Calculated properties

Compound  Space group  Method  Average volume per atom [A^3/atom]  experiment
orthorhombic In₂O₃  Pnma  MACE-MPA-0 (machine-learned potential)  13  In2O3 (R-3c): volume = 12.61 Å³/atom (diffraction)